Calculated properties

| compound | space group | functional | remark | formation energy from the elements [eV/atom] | observed |
|---|---|---|---|---|---|
| spherocobaltite (CoCO₃) | - | r2SCAN | - | -1.4 | formation enthalpy = -713 kJ/mol (298 K) |
| melonite (NiTe₂) | - | revPBE+D3 | D3 may have made this false | -0.3 | formation enthalpy = -21 kcal/mol (298 K) |
| Fe₃Al₂Si₄ | #63 | revTPSS | - | -0.5 | - |
| ErPdBi | #216 | MS2 | - | -1.0 | - |
| K₃NaSn₃Se₈ | #125 | HSE06+D3 | - | -0.9 | - |
| La₃CuO₂S₃ | #62 | RPBE | - | -2.3 | - |
| CuAs₂O₄ | #135 | PBEsol | - | -1.0 | - |
| GdPd | #63 | vdW-DF3-opt2 | - | -0.9 | formation enthalpy = -165.2 kJ/mol (powder, direct synthesis calorimetry) |
| Rb2TeI6 | Fm-3m | r2SCAN, corrected for spin-orbit coupling | - | -0.9 | - |
| WCl₆ | #148 | r2SCAN, corrected for spin-orbit coupling | - | -1.0 | formation enthalpy = -593.7 kJ/mol (298.15 K) |
| L12 YPt3 | Pm-3m | r2SCAN | - | -1.1 | formation enthalpy = -348 kJ/mol (give or take 0.021, by direct synthesis calorimetry) |
| kesterite Cu₂ZnGeS₄ | #82 | SCAN | - | -0.5 | - |
| fluorite-type AuGa₂ | - | LAK | - | -0.2 | - |
| NbRh₃ | #221 | vdW-DF3-opt2 | - | -0.5 | - |
| La₂Zr₂O₇ pyrochlore | - | r2SCAN+D4 | - | -3.9 | formation enthalpy = -4102 kJ/mol (powder, 298 K, high-temperature oxide melt drop solution calorimetry) |
| GaBr₃ | #14 | optB88-vdW | - | -0.8 | GaBr3 (phase not stated): formation enthalpy = -92 kcal/mol, or -0.997 eV/atom |
| Ba₃P₃O₁₀Cl | #29 | LAK | - | -3.0 | - |
| K₂Si₂O₅ | #9 | PBE+D3 | - | -2.6 | formation enthalpy = -2508.7 kJ/mol (monoclinic, 298 K) |
| thenardite-type Cd₂SiO₄ | - | optB88-vdW | - | -2.0 | - |
| C14 ZrAl₂ | #194 | PET-OMat (a learned potential that was trained on PBE), at its own relaxed structure and not DFT's | - | -0.5 | formation enthalpy = -162 kJ/mol (Knudsen effusion) |
| Ca₄LaO(BO₃)₃ | #8 | optB88-vdW | - | -3.3 | - |
| Ca₂Mg₅Si₈O₂₂(OH)₂ | #12 | PBE+D3 | - | -2.8 | formation enthalpy = -12359 kJ/mol (tremolite, 298 K) |
| CsTmZnTe₃ | #63 | HSE06+D3 | - | -1.3 | - |
| Cs₂CrO₄ | #62 | optB86b-vdW | - | -2.2 | formation enthalpy = -1430 kJ/mol (298 K, thermochemical tables) |
| AgTe | #62 | optB86b-vdW | - | 0.0 | - |
| NaYbS₂ | #166 | optB86b-vdW | - | -1.7 | - |
| Pb₇Bi₄Se₁₃ | #12 | optB88-vdW | - | -0.5 | - |
| hausmannite (Mn₃O₄) | - | MS2 | - | -1.9 | formation enthalpy = -1387.8 kJ/mol (298 K) |
| hexagonal Pd2Ge | P-62m | BLYP | - | -0.4 | - |
| HoRh2 | Fd-3m | r2SCANh | - | -0.9 | - |
| NaLuS₂ | #166 | r2SCAN+D4 | - | -2.1 | - |
| FeSi-type MnSi | - | vdW-DF-cx | - | -0.5 | formation enthalpy = -14.48 kcal/mol, or -0.314 eV/atom (298 K) |